First-principles data

Compound, Symmetry, Functional, Remark, Result, experiment
Al6 Ca4 O16 W1, No. 217, HSE06+D3, D3 may have made this false, unit-cell parameter a 9.299 Å, a = 9.29 Å (diffraction)
orthorhombic lead hafnium oxide, No. 55, RPBE, -, unit-cell parameter a 6.001 Å; b 11.911 Å; c 8.338 Å, "a = 5.84, b = 11.7, c = 8.19 Å (single crystal, 295 K, single-crystal X-ray diffraction, on the paper's own axes)"
Ge3 Ti5, No. 193, rVV10, -, unit-cell parameter a 7.609 Å; c 5.229 Å, "a = 7.537, c = 5.223 Å (Mn5Si3 type, X-ray diffraction)"
BaB6 (barium boride), No. 221, r²SCAN, -, unit-cell parameter a 4.268 Å, a = 4.269 Å (simple cubic CsCl structure)
alpha-Ta5Si3, I4/mcm, AM05, -, unit-cell parameter a 6.493 Å; c 11.801 Å, "a = 9.88 Å (T1, tetragonal)"
Cs2 O12 Te1 W3, No. 173, rVV10, -, unit-cell parameter a 7.424 Å; c 12.399 Å, "a = 7.328, c = 12.408 Å (296 K, diffraction)"
zinc-blende ZnTe, -, PBE+D3, -, unit-cell parameter a 6.086 Å, a = 6.101 Å
Li2 O6 Te1 W1, No. 14, PBE, -, unit-cell parameter a 5.430 Å; b 13.260 Å; c 8.617 Å; unit cell parameter beta 124.99 degrees, -
Li2GeO3 (lithium metagermanate), No. 36, PBE, -, unit-cell parameter a 9.692 Å; b 5.528 Å; c 4.931 Å, "a = 9.634, b = 5.481, c = 4.843 Å (diffraction, on the paper's own axes)"
Bi2Hg3S2Cl8, C2/m, PBEsol, -, unit-cell parameter a 12.963 Å; b 7.437 Å; c 9.292 Å; unit cell parameter beta 117.81 degrees, "a = 12.938, b = 7.383, c = 9.261 Å (on the paper's own axes)"
claudetite (arsenious oxide), No. 14, revPBE+D3, -, unit-cell parameter a 4.527 Å; b 12.749 Å; c 6.734 Å; unit cell parameter beta 127.60 degrees, "a = 4.546, b = 13.001 Å (X-ray diffraction, on the paper's own axes)"
B1 Br3 O7 Pb7, No. 15, revPBE+D3, -, unit-cell parameter a 16.210 Å; b 9.011 Å; c 21.346 Å; unit cell parameter beta 96.80 degrees, -
defect chalcopyrite mercury gallium sulfide, No. 82, PBEsol, -, unit-cell parameter a 5.515 Å; c 10.233 Å, a = 5.5 Å
Ag1 Gd1 Ge1, No. 189, HSE06+D3, -, unit-cell parameter a 7.041 Å; c 4.196 Å, "a = 7.154, c = 4.237 Å (single crystal, single-crystal X-ray diffraction)"
α-titanium, No. 194, r2SCANh, -, unit-cell parameter a 2.930 Å; c 4.637 Å, "a = 2.95, c = 4.683 Å (α, hcp)"
X2-Y2SiO5, C2/c, revPBE, -, unit-cell parameter a 14.570 Å; b 6.868 Å; c 10.622 Å; unit cell parameter beta 122.00 degrees, "a = 14.406, b = 6.728, c = 10.421 Å (diffraction, on the paper's own axes)"
orthorhombic copper metagermanate, -, LDA, -, unit-cell parameter a 8.087 Å; b 2.938 Å; c 4.783 Å, "a = 4.796, b = 8.466, c = 2.94 Å (orthorhombic, paramagnetic undimerized, 295 K, Pbmm setting, X-ray and neutron powder diffraction, on the paper's own axes)"
K2Mg(CO3)2 (dipotassium magnesium dicarbonate), No. 166, HSE06+D3, -, unit-cell parameter a 5.120 Å; c 17.044 Å, "a = 5.154, c = 17.288 Å (single crystal, synchrotron single-crystal XRD)"
BeTe (beryllium telluride), No. 216, revTPSS, -, unit-cell parameter a 5.652 Å, a = 5.63 Å (zincblende)
Ir1 Sn2, No. 225, r2SCAN0, -, unit-cell parameter a 6.308 Å, a = 6.34 Å (cF12)
Ba2CoWO6, Fm-3m, r2SCAN+U, -, unit-cell parameter a 8.125 Å, "a = 8.106 Å (cubic double perovskite, rock-salt ordered, 300 K, neutron powder diffraction)"
C15 HfMo2, -, vdW-DF2, -, unit-cell parameter a 7.710 Å, a = 7.562 Å (MgCu2 type)
rhombohedral potassium iodate, -, r2SCAN+D3, -, unit-cell parameter a 6.204 Å; c 7.818 Å, -
perovskite KMgF3, Pm-3m, optB88-vdW, -, unit-cell parameter a 4.005 Å, "a = 3.973 Å (perovskite, cubic or pseudocubic perovskite cell)"
antifluorite sodium monosulfide, No. 225, r²SCAN, -, unit-cell parameter a 6.526 Å, a = 6.526 Å (antifluorite)
YB4 (yttrium tetraboride), No. 127, vdW-DF-cx, -, unit-cell parameter a 7.093 Å; c 4.006 Å, "a = 7.086, c = 4.012 Å (tetragonal)"
theta-Fe4Al13, C2/m, revPBE+D3, -, unit-cell parameter a 15.215 Å; b 7.884 Å; c 12.218 Å; unit cell parameter beta 107.69 degrees, "a = 15.495, b = 8.084, c = 12.491 Å (monoclinic, powder XRD, on the paper's own axes)"
ThOS (thorium oxide sulfide), No. 129, vdW-DF3-opt2, -, unit-cell parameter a 3.960 Å; c 6.751 Å, "a = 3.963, c = 6.746 Å (PbFCl type)"
Heusler Ni2NbGa, -, PBE, -, unit-cell parameter a 5.989 Å, a = 5.958 Å (Cu2MnAl type)
Ba1 I4 O12 Pd1, No. 1, r²SCAN, -, unit-cell parameter a 5.835 Å; b 7.374 Å; c 8.109 Å; α 105.35 degrees; unit cell parameter beta 94.36 degrees; unit-cell parameter γ 112.66 degrees, -
tetragonal lanthanum oxide chloride, -, r2SCANh, -, unit-cell parameter a 4.115 Å; c 6.937 Å, "a = 4.11, c = 6.86 Å (PbFCl type)"
In1 P2 Se6 Tl1, No. 2, r²SCAN, -, unit-cell parameter a 6.531 Å; b 7.842 Å; c 12.257 Å; α 101.49 degrees; unit-cell parameter γ 111.82 degrees, -